According to DFT-HSE06, B2Al4P5As (P3m1) (+0.75% biaxial strain in the (0001) plane) has a computed direct band gap of 1.415 eV, a strain energy of 1.252 meV/atom and a half-trace of the in-plane stress tensor (compression negative) of 1.480 GPa.
At the DFT-r2SCAN level, VPt (P21/m, monoclinic) (constrained to the VNi lattice) shows an electronic DOS in a window of about ±0.2 eV centered on the Fermi energy of 0.753 states/eV per atom and an average Fermi velocity of 4.043 10⁵ m/s.
According to DFT-PBEsol, CdPbTeO6 (P312) (remark: doubtful) has a mean high-frequency relative permittivity of 5.170 and a static refractive index n(0) averaged over directions of 2.274.
At the TM level, Ti2GaN (R-3m) shows an electronic DOS in a window of about ±0.2 eV centered on the Fermi energy of 0.403 states/eV per atom and an average Fermi velocity of 3.533 10⁵ m/s.
At the DFT-PBEsol level, GaAl2B2P5 (R3m) shows an elastic stiffness constant C13 of 53.42 GPa, an elastic stiffness constant C33 of 252.3 GPa, an elastic stiffness constant C44 of 50.81 GPa, a polycrystalline Poisson's ratio ν (Hill average) of 0.251, a Vickers hardness (empirical model) of 9.351 GPa and a longitudinal acoustic velocity (polycrystalline average) of 7.892 km s⁻¹.
According to HISS, In3AlSb4 (Pm, monoclinic) (constrained to the Ga3AlSb4 lattice) has a computed direct band gap of 1.540 eV.
At the DFT-PBEsol level, Ba3SrTaNbO9 (P3m1) shows a softest optical mode frequency at q = 0 (negative if unstable) of -108.6 cm⁻¹, a mean high-frequency relative permittivity of 4.511, a static refractive index n(0) averaged over directions of 2.124 and a linear birefringence (e-ray index minus o-ray index) of -0.092.
At the r²SCAN+D3(BJ) level, delafossite AgAlO2 (R-3m, rhombohedral) (+1.6% biaxial strain parallel to (0001), zero out-of-plane strain) shows a computed direct band gap of 3.383 eV.
At the r²SCAN+D3(BJ) level, CIN (R3m, rhombohedral) (under 3 GPa pressure) shows a softest optical mode frequency at q = 0 (negative if unstable) of 170.4 cm⁻¹.
According to DFT-r2SCAN, NbRu5 (Cmmm, orthorhombic) (constrained to the NbNi5 lattice) (remark: without LO-TO splitting) has a highest-frequency Γ mode without LO–TO splitting of 354 cm⁻¹.
At the rVV10 level, InBiCl6 (P312, trigonal) shows a softest optical mode frequency at q = 0 (negative if unstable) of 29.75 cm⁻¹.
At the DFT-r2SCAN level, Ag5Al (P4/mmm, tetragonal) (+1.5% uniaxial strain parallel to [100]) shows a mean atomic volume of 17.0 Å3/atom.
At the DFT-PBEsol level, BaLaZn2Ga2 (P-3m1, trigonal) (remark: without LO-TO splitting) shows a highest-frequency Γ mode without LO–TO splitting of 182 cm⁻¹.
According to DFT-r2SCAN, Mg3ZnSn2O8 (R-3m) has an E_f of -2.26 eV atom⁻¹.
According to DFT-HSE06, OsTlOCl4 (C2/m) (+3% biaxial strain in the (100) plane) has a computed electronic band gap of 0.00 eV.
According to DFT-PBEsol, ScGa4AlN6 (P3m1, trigonal) has a hole effective mass (harmonic mean over directions) of 0.657 m₀, an isotropic shear modulus μ (Hill approximation) of 85.15 GPa, a Hill-averaged Young's modulus of 220.6 GPa, an elastic stiffness constant C11 of 316.6 GPa and an elastic stiffness constant C12 of 120.7 GPa.
According to HSE06+D3, hexagonal GaTe has a computed direct band gap of 1.495 eV. When GaTe (P63/mmc) is measured, the smallest direct gap is 1.45 eV (film, optical transmission).
At the revPBE0 level, GaN (P63/mmc, hexagonal) shows a computed direct band gap of 3.772 eV. Experimentally, GaN (wurtzite, P63mc) has a band gap of 3.4 eV (at Γ).
At the DFT-r2SCAN level, BaFeAsO6 (P312, trigonal) (remark: not the ground state) shows a softest optical mode frequency at q = 0 (negative if unstable) of 95.01 cm⁻¹.
According to DFT-PBEsol, Pb3ZnSTe2Se (Pm, monoclinic) (uniaxial ε_[001] = +2.4%, ε⊥ = 0) (remark: doubtful) has a low-frequency dielectric constant of 37.0.
According to PET-OMat-S (machine-learned potential), Ba4SrTe5 (R-3m, rhombohedral) has an isotropic shear modulus μ (Hill approximation) of 16.74 GPa, a Hill-averaged Young's modulus of 42.06 GPa, an elastic stiffness constant C11 of 49.49 GPa, an elastic stiffness constant C12 of 15.53 GPa, an elastic stiffness constant C13 of 21.06 GPa and an elastic stiffness constant C33 of 44.39 GPa.
At the DFT-PBEsol level, PbSn3Te4 (Cmmm, orthorhombic) shows a mean atomic volume of 31.7 Å3/atom.
According to DFT-HSE06, TlPO4 (I-4, tetragonal) (remark: doubtful: it relaxed to a cell whose proportions differ from the given one's by over 8%) has an E_f of -1.67 eV atom⁻¹.
According to r²SCAN+SOC, HfZn3 (I4/mmm, tetragonal) has a mean atomic volume of 15.7 Å3/atom.